Simulation summary

Calculations on Ge₃Si₃N₈ [R-3m] with PET-OMAD-S+D3(BJ) (machine-learned potential) yield a shear modulus (Hill average) of 208.7 GPa, a Young's modulus (Hill average) of 497.8 GPa, an elastic constant C11 of 587.3 GPa, an elastic constant C12 of 133.9 GPa, an elastic constant C13 of 88.04 GPa and an elastic constant C33 of 636.5 GPa.

Calculations on CrFeB₈ [P2/m] (biaxially strained by +2.4% in the (001) plane, cell otherwise fixed) with DFT (PBE) (remark: doubtful: the average over energy may be far from the value at the Fermi level itself, and can even change the other way) yield a density of states within about 0.2 eV of the Fermi level of 0.176 states/eV per atom.

As measured, unstrained Cu2CoSnSe4 (tetragonal, I-42m) has a density of 5.6699 g/cm³ (calculated from X-ray cell). Calculations on copper cobalt tin selenide [C2] (biaxial ε∥ = +3%, (001) plane) with DFT (PBE) yield a lattice constant a of 8.298 Å, a lattice constant b of 11.76 Å, a lattice constant c of 5.702 Å, a density of 5.368 g/cm³, a mean distance to the nearest neighbour of 2.454 Å and a shortest distance from Sn to its first shell of neighbours of 2.650 Å.

Calculations on ZrMoRu₂N₂ [P4mm] (under 4 GPa) with MACE-MPA-0 (machine-learned potential) (remark: doubtful: it relaxed to a cell whose proportions differ from the given one's by over 8%) yield a volume of 13 Å³/atom.

When unstrained As2Te3 (C2/m) is measured, the band gap is 1.0 eV (298 K). Calculations on As2Te3 [C2/m] (+1.6% uniaxial strain along [100]) with DFT-LDA yield a calculated band gap of 0.2 eV.

Calculations on a 2D slab of GeBi₂Te₄ with DFT (PBEsol) (remark: doubtful) yield an ionization potential of 5.2 eV.

With hybrid DFT (HSE06), we obtain for a 2D slab of hafnium(IV) selenide a calculated band gap of 1.2 eV.

Experimentally, unstrained PbHfO3 (perovskite, Pbam) has a band gap of 3.4 eV (optical measurement). With revPBE, we obtain for lead hafnium oxide [Pm-3m] (fixed PbTiO₃ cell) a calculated smallest direct gap of 2.553 eV.

Experimentally, Mo3Ga (Pm-3n) has a volume of 15.05 Å³/atom (2 K, diffraction). Calculations on A15 Mo3Ga [Pm-3n] with DFT (r2SCAN) yield a volume of 15 Å³/atom.

With DFT (PBEsol), we obtain for Hf2ZrNb2N5 [Immm] (+0.75% biaxial strain in the (001) plane) a longest distance from N to its first shell of neighbours of 2.251 Å and a strain normal to the (001) plane of -0.609 %.

With PBE+D3(BJ), we obtain for Ge4S7Se [P3m1] a volume of 20 Å³/atom.

Calculations on zirconium orthogermanate [P2₁2₁2] with SevenNet-0 (machine-learned potential) yield a shear modulus (Hill average) of 69.57 GPa and a Young's modulus (Hill average) of 185.3 GPa.